First-principles data

## GaAlB2P4 (Amm2)
AM05 results
calculated smallest direct gap: 0.664 eV

## Ag2InAlO4 (P-3m1)
r²SCANh results
calculated smallest direct gap: 2.820 eV

## TlGeI3 (R-3), on the lattice of TlSnI3
HSE06 results
calculated smallest direct gap: 3.465 eV

## ordered CdSe0.2Te0.8 (R3m), -2% biaxial strain in the (0001) plane
HSE06 results
calculated smallest direct gap: 1.193 eV
energy relative to the unstrained cell: 6.520 meV/atom
mean in-plane stress, positive in tension: -1.558 GPa
experimental value: unstrained CdSe0.2Te0.8 (alloy, F-43m): band gap 1.43 eV (photoluminescence)

## AgAlS2 (R-3m)
WC results
calculated smallest direct gap: 1.908 eV
experimental value: AgAlS2 (I-42d): band gap 3.13 eV (single crystal, room-temperature gap)

## MgPb2S2Se (I4/mmm)
LDA results
calculated smallest direct gap: 0.979 eV

## SrCaCdAsSb (Cmc21), +2% uniaxial strain along [100]
M11 results
calculated smallest direct gap: 5.246 eV

## Mg2Pb2SnS5 (R3m), -1.2% uniaxial strain along [0001]
HISS results
calculated smallest direct gap: 1.359 eV
energy relative to the unstrained cell: 0.859 meV/atom
uniaxial stress, positive in tension: -1.015 GPa

## Sr2CdO3 (I4/mmm), at 4 GPa
LDA results
calculated smallest direct gap: 1.942 eV

## Rb2TlRhF6 (Fm-3m)
HSE06 results
calculated smallest direct gap: 4.439 eV

## α-CaF2, -2.25% uniaxial strain along [111]
r2SCAN results
calculated smallest direct gap: 8.275 eV
experimental value: unstrained CaF2 (Fm-3m): smallest direct gap 12.1 eV (far-UV reflectance)

## NaAgLiSb (P63mc), +1% biaxial strain in the (0001) plane, other dimensions held
PBEsol0 results
calculated smallest direct gap: 1.041 eV
energy relative to the unstrained cell: 0.982 meV/atom
mean in-plane stress, positive in tension: 0.957 GPa

## AlNbO4 (I41md)
HSE06 results
calculated smallest direct gap: 3.664 eV

## MgZn3S3Se (Amm2), -2% biaxial strain in the (001) plane
SCAN results
calculated smallest direct gap: 2.421 eV

## CaZr2TeO8 (Cmmm), +3% biaxial strain in the (001) plane
AM05 results
calculated smallest direct gap: 2.344 eV

## RbCaSbI6 (P312), +1.5% biaxial strain in the (0001) plane, other dimensions held
HSE06 results
calculated smallest direct gap: 3.276 eV
energy relative to the unstrained cell: 1.877 meV/atom
mean in-plane stress, positive in tension: 0.392 GPa

## GeBiSe3 (R-3), on the lattice of SiBiSe3
HSE06+D3(BJ) results
calculated smallest direct gap: 0.744 eV

## B20 RuGe (P213), -2% uniaxial strain along [001]
HSE06 results
remark: doubtful
calculated smallest direct gap: 0.584 eV
experimental value: unstrained RuGe (B20 cubic, P213): band gap 0.15 eV (ceramic, electrical resistivity)

## SrCaI4 (P2/m), -2% biaxial strain in the (100) plane
HISS+SOC results
calculated smallest direct gap: 4.783 eV

## InAl4P3As2 (Imm2), -1.2% biaxial strain in the (001) plane
DD-r²SCANH results
calculated smallest direct gap: 2.608 eV

## Sn2HfGeN4 (Cm), +2% uniaxial strain along [010]
HSE06 results
calculated smallest direct gap: 2.310 eV

## Tl2HgSiSe4 (I-42m), +3% biaxial strain in the (100) plane
MN12-SX results
calculated smallest direct gap: 1.951 eV

## Ga4C2SSe (I-4)
HSE06 results
calculated smallest direct gap: 2.247 eV
hole mass (harmonic mean over directions): 0.315 m_e

## ScAlN2 (R3m), +2% biaxial strain in the (0001) plane
r2SCAN results
calculated smallest direct gap: 3.470 eV